DFT results

Formula & Space group & Functional & Bulk modulus B0 [GPa] & experimental value \\
\hline
zinc-blende beryllium selenide & - & r²SCAN & 80 & bulk modulus 92 GPa (zincblende) \\
BaCsPS4 & Pnma & r²SCAN & 22 & - \\
CrGe & P213 & r²SCAN & 75 & - \\
Ta2MoRe & Fm-3m & r²SCAN & 272 & - \\
Ruddlesden–Popper Ti2Sr3O7 & - & r2SCAN+rVV10 & 159 & - \\
MnPdO4 & P2/m & r2SCAN+U & 220 & - \\
V8N & P42/mnm & r²SCAN & 215 & - \\
Al4CoLa & Cmcm & r²SCAN & 87 & - \\
rhombohedral dichromium triselenide & - & r²SCAN & 62 & - \\
monteponite (cadmium(II) oxide) & - & r²SCAN & 149 & bulk modulus 140 GPa \\
double perovskite MnNiNd2O6 & - & r2SCAN+U & 176 & - \\
NiY4Ge8 & Pmm2 & r²SCAN & 84 & - \\
Bi3LaS6 & P21/m & r2SCAN+rVV10 & 47 & - \\
Au3Bi4O12 & Im-3 & r²SCAN & 139 & - \\
CoSb2O3Br2 & P-1 & r2SCAN+U+rVV10 & 28 & - \\
MnMgGe & P4/nmm & r²SCAN & 68 & - \\
Sb3AsTe3 & P21/m & r2SCAN+rVV10 & 27 & - \\
selenium(IV) oxide (SeO2) & P42/mbc & r2SCAN+rVV10 & 32 & - \\
Mo2Ba3O8 & C2 & r2SCAN+U & 58 & - \\
Ba5Sb4 & Cmce & r²SCAN & 30 & - \\
Ti2CdC & P63/mmc & PBEsol & 127 & - \\
Ir2SrGe2 & I4/mmm & r²SCAN & 105 & - \\
Ba3Te4O11 & P-1 & r2SCAN+rVV10 & 38 & - \\
NaCl-type barium sulphide & - & r2SCAN+rVV10 & 47 & bulk modulus 39.42 GPa (powder) \\